Calculated properties

Measurements on TaO (Fm-3m) find a volume of 10.50 Å³/atom (diffraction).
Q: What does DFT (PBEsol) give for rock salt TaO?
A: The volume is 11.0 Å³/atom.

Q: What does DFT (LDA) give for the strontium iridium germanide SrIr₂Ge₂ (space group Fmmm)?
A: The volume is 18.2 Å³/atom.

Q: What does WC give for the iron ruthenium rhodium germanide FeRuRhGe (space group F4̄3m)?
A: The magnetization M is 1.07 μB per atom.

Q: What does DFT (PBEsol) give for In2NP (space group P3m1) (-1.5% biaxial strain in the (0001) plane)?
A: The lowest ω_opt(Γ) (< 0 if imaginary) is 37.80 cm⁻¹.

Task: estimate the DFT (PBEsol) result for Sc2AgAl (space group P4/mmm).
Answer: volume 19.2 Å³/atom

Q: What does DFT (r2SCAN) give for SrAlF6 (space group Fm-3m) (+3.6% biaxial strain in the (001) plane, other dimensions held)?
A: The lowest ω_opt(Γ) (< 0 if imaginary) is 62.28 cm⁻¹.

Q: What does PET-OMat-S (machine-learned potential) give for the titanium indium boride Ti₃InB (space group Pm3̄m) (remark: without LO-TO splitting)?
A: The highest optical phonon frequency at Γ is 670 cm⁻¹.

Task: estimate the AM05 result for Cu2CdHfSe2Te2 (space group Fmm2) (remark: doubtful).
Answer: harmonic mean of the directional hole effective masses 0.620 m0